Simulation summary

## AlBN2 (space group Amm2)
rVV10 results
lattice constant a: 6.569 Å
lattice constant b: 2.789 Å
c lattice constant: 15.01 Å
mass density: 2.383 g cm⁻³
average nearest-neighbour interatomic distance: 1.564 Å

## Hf₃N₄ (space group I4̄3d, cubic)
r2SCAN meta-GGA results
formation energy from the elements: -1.67 eV atom⁻¹

## AsIn₂P (space group P4̄m2, tetragonal), under 1 GPa pressure
DFT (PBEsol) results
wavenumber of the lowest-lying optical phonon at the Brillouin zone centre (negative if imaginary): 61.64 cm-1

## Ge₆SSe₃Te₂ (space group C2/m, monoclinic)
r2SCAN meta-GGA results
lattice constant a: 17.65 Å
lattice constant b: 4.033 Å
c lattice constant: 8.104 Å
mass density: 5.692 g cm⁻³
average nearest-neighbour interatomic distance: 2.766 Å
lattice angle β of the conventional cell: 103.9 deg

## Zn2CdGa2GeO8 (space group Cm), -1% uniaxial strain along [010]
DFT (PBE) results
strain energy: 0.599 meV per atom
tension-positive uniaxial stress: -1.455 GPa

## RuNiSi2 (space group P21)
DFT (PBE) results
remark: without LO-TO splitting
highest Γ-point phonon frequency: 423 cm-1

## O₆ScSr₂Ta (space group Pmm2, orthorhombic)
DFT (PBEsol) results
average volume per atom: 13.2 Å³ per atom

## beta-Si3N4 (space group P63/m), -2.25% biaxial strain in the (10-10) plane, other dimensions held
HSE06@PBE results
computed lowest direct bandgap: 6.335 eV
measured: unstrained Si3N4 (cubic spinel, Fd-3m): band gap = 4.8 eV (powder, soft X-ray absorption and emission spectroscopy)

## Sn3S2Se4, sheet, -0.8% biaxial strain in its plane
HSE06 hybrid DFT results
computed lowest direct bandgap: 1.545 eV

## Cu₇Pd (space group Pmm2, orthorhombic)
PW91 results
DOS within ~0.2 eV of EF: 0.321 states/eV per atom

## PVO4 (space group Cmmm)
DFT (PBEsol) results
DOS within ~0.4 eV of EF: 0.360 states/eV per atom
largest atomic spin magnetic moment: 1.064 μ_B
measured: PVO4 (Cmcm): ordered moment = 0.8 μB (for V, 2 K, neutron powder diffraction)

## AgC₂FeO₆ (space group R3̄, rhombohedral)
PET-OMat-S (machine-learned potential) results
remark: not the ground state
K0: 78 GPa